Formula & Space group & Case & Method & Remark & Result & measured \\
\hline
monoclinic ScNbP$_{2}$I$_{2}$ & #6 & - & PET-OMAD-S+D3(BJ) (machine-learned potential) & - & lowest zone-centre optic mode frequency (negative when imaginary) 83.86 cm⁻¹ & - \\
orthorhombic Y$_{3}$ReB$_{7}$ & #63 & -0.8% biaxial strain in the (001) plane & PBEsol & - & maximum first-shell B–neighbour separation r$_{max}$ 1.972 Å; lattice strain perpendicular to the (001) planes 0.389 % & - \\
orthorhombic SnHf$_{2}$SiO$_{8}$ & #47 & - & PBE & doubtful: it includes the strain energy of another functional's geometry & formation energy per atom -2.58 eV per atom & - \\
tetragonal Ni$_{11}$Ge$_{2}$Te$_{4}$ & #99 & at 2 GPa & LDA & - & DOS within ~0.4 eV of E$_{F}$ 0.704 states/eV per atom & - \\
tetragonal ScTlTe$_{2}$ & #140 & - & PBEsol & - & lattice parameter a 8.336 Å; unit-cell parameter c 7.306 Å; volumetric mass density 6.601 g/cc; ⟨d$_{NN}$⟩ 2.988 Å & - \\
SnGe3Si2N8 & Imm2 & +2% biaxial strain in the (001) plane, other dimensions held & PBE & - & electron effective mass m* 0.20 mₑ & - \\
CoHfO3 & R3c & - & PBE & - & magnetization M 0.00 Bohr magnetons per atom & - \\
double perovskite Lu$_{2}$CoMnO$_{6}$ & - & - & r2SCAN & - & maximum spin magnetic moment on a single atom 3.000 Bohr magnetons & - \\
trigonal In$_{3}$NPAs & #156 & +1.5% uniaxial strain along [0001], other dimensions held & PBE+D3(BJ) & - & DOS within ~0.2 eV of E$_{F}$ 0.127 states/eV per atom; total energy per atom referenced to zero strain 2.201 meV/atom; uniaxial stress (+ tensile, − compressive) 1.954 GPa & - \\
WTe$_{2}$ & - & nanosheet, +1% uniaxial strain in its plane, at right angles to a shortest lattice vector & PBE & - & theoretical bandgap 0.00 eV & - \\
Pt2Si & P63/mmc & - & PBE & - & volumetric mass density 15.21 g/cc; ⟨d$_{NN}$⟩ 2.521 Å; lattice parameter a 4.090 Å; Pt-site bond distance averaged over the first neighbor shell 2.832 Å & Pt2Si (I4/mmm): density 16.268 g/cm³ (X-ray) \\
tetragonal SnZnO$_{2}$ & #99 & - & PBE+D3(BJ) & doubtful & electron effective mass m* 0.32 mₑ & - \\
trigonal Cd$_{2}$HgZnS$_{4}$ & #156 & - & Stillinger-Weber (force field) & - & incompressibility 73 GPa & - \\
cubic K$_{2}$AgGaCl$_{6}$ & #225 & -1.5% biaxial strain in the (111) plane & PBEsol & - & cell volume per atom 24.6 Å³/atom & - \\
monoclinic ordered Sc$_{0.5}$Al$_{0.5}$N & #12 & +1.6% biaxial strain in the (010) plane & vdW-DF-cx & - & theoretical smallest direct gap 1.192 eV & - \\
B2 RhAl & #221 & - & rSCAN & - & DOS within ~0.2 eV of E$_{F}$ 0.250 states/eV per atom; average electron speed at the Fermi level 6.076 10⁵ m/s & - \\
orthorhombic CoCu$_{3}$ & #65 & - & PBEsol & - & lattice parameter a 5.053 Å; lattice constant b 7.193 Å; unit-cell parameter c 2.452 Å; volumetric mass density 9.300 g/cc; ⟨d$_{NN}$⟩ 2.452 Å & - \\
orthorhombic MoSeTe & #31 & - & PET-MAD-S 1.6 (machine-learned potential) & - & lowest zone-centre optic mode frequency (negative when imaginary) 106.9 cm⁻¹ & - \\
hexagonal ordered Pt$_{2}$Ge$_{0.5}$Si$_{0.5}$ & #187 & at 6 GPa & PBEsol & - & DOS within ~0.2 eV of E$_{F}$ 0.462 states/eV per atom & - \\
PdCoOS & R3m & - & WC & - & cell volume per atom 12.5 Å³/atom & - \\
orthorhombic InSn & #67 & - & PBE & - & lattice parameter a 4.571 Å; lattice constant b 4.639 Å; unit-cell parameter c 10.54 Å; volumetric mass density 6.937 g/cc; ⟨d$_{NN}$⟩ 3.256 Å; shortest Sn nearest-neighbor distance 3.256 Å & - \\
α-SnSe & - & -1.6% biaxial strain in the (100) plane & rev-vdW-DF2 & without LO-TO splitting & highest-frequency Γ mode without LO–TO splitting 175 cm⁻¹ & - \\
orthorhombic ordered Zr$_{0.25}$Hf$_{0.75}$O$_{2}$ & #65 & +5.4% shear strain between [001] and [100] & PBE0@PBE & - & theoretical bandgap 6.31 eV & - \\
rhombohedral AgCuI$_{2}$ & #166 & - & r2SCAN & - & theoretical smallest direct gap 0.296 eV & - \\
tetragonal NiIn$_{2}$ & #139 & - & PBE & - & DOS within ~0.2 eV of E$_{F}$ 0.562 states/eV per atom & - \\
orthorhombic Ti$_{2}$TaWAl$_{8}$ & #44 & +1.5% uniaxial strain along [100] & PBE & - & DOS within ~0.4 eV of E$_{F}$ 0.503 states/eV per atom & - \\
CoSe & Cmcm & -1% biaxial strain in the (001) plane & MACE-MPA-0 (machine-learned potential) & - & cell volume per atom 14.8 Å³/atom & unstrained CoSe (P63/mmc): volume 15.12 Å³/atom (diffraction) \\
monoclinic H$_{2}$CoO$_{2}$ & #8 & - & PBEsol & - & DOS within ~0.2 eV of E$_{F}$ 0.507 states/eV per atom; degree of spin polarisation around E$_{F}$ -82.44 %; maximum spin magnetic moment on a single atom 2.587 Bohr magnetons & - \\
hexagonal TaTiN$_{2}$ & #174 & - & MACE-MPA-0 (machine-learned potential) & - & single-crystal elastic constant C44 99.93 GPa & - \\
rhombohedral Li$_{4}$TaCo$_{3}$O$_{8}$ & #166 & - & r2SCAN+rVV10 & - & magnetization M 0.62 Bohr magnetons per atom & - \\
tetragonal K$_{2}$TaNbO$_{6}$ & #99 & -1.5% uniaxial strain along [100] & HSE06@PBE & - & theoretical smallest direct gap 4.330 eV & - \\
orthorhombic ordered Ti$_{0.5}$Hf$_{0.5}$O$_{2}$ & #65 & - & PBEsol & - & maximum first-shell O–neighbour separation r$_{max}$ 2.089 Å & - \\